Computed values

Au<sub>4</sub>NCl (space group I-4m2), 8 GPa; r²SCAN; length of lattice vector a: 6.945 Å; length of lattice vector c: 4.316 Å; theoretical density: 13.36 g/cm3; average nearest-neighbor distance ⟨d<sub>NN</sub>⟩: 2.177 Å; shortest Cl–neighbor distance in the first coordination shell: 2.673 Å; longest Cl–X distance (X = first-shell neighbor): 2.673 Å
Ni<sub>3</sub>Pd<sub>2</sub>Fe (space group P4mm); EAM (force field); C44: 87.16 GPa; ν<sub>H</sub>: 0.350; longitudinal sound velocity v<sub>l</sub> (polycrystalline): 4.716 km s⁻¹; isotropic aggregate V<sub>S</sub>: 2.264 km s⁻¹; Debye temperature Θ<sub>D</sub> from the average sound velocity: 326.6 K
Sn<sub>4</sub>S<sub>7</sub>Se (space group R3m), uniaxial [0001] strain of +2%; PBE+D3 (remark: doubtful); harmonic mean of the directional hole effective masses: 0.930 m₀
orthorhombic NbKO<sub>3</sub>, Amm2 symmetry before relaxation; PBE; ΔH<sub>f</sub>: -2.6 eV atom⁻¹; vs experimental value: formation enthalpy -1336 kJ/mol (orthorhombic perovskite, powder, 298 K, oxide melt solution calorimetry with thermochemical cycle)
TiN, uniaxial [110] strain of +0.5%; PET-OMAD-S (machine-learned potential); lowest optical phonon frequency at Γ (imaginary shown as negative): 530.3 cm-1
Si<sub>2</sub>GeO<sub>6</sub> (space group C222), uniaxial [100] strain of -2%; PBEsol+D3; cell volume per atom: 14 Å3/atom
Sn<sub>2</sub>La<sub>3</sub>Ca<sub>3</sub> (space group Pmmm); optB88-vdW; ΔH<sub>f</sub>: -0.4 eV atom⁻¹
perovskite TiHgO<sub>3</sub> (space group R-3c), uniaxial [1-100] strain of -1%; PBE; theoretical E<sub>gap</sub>: 1.5 eV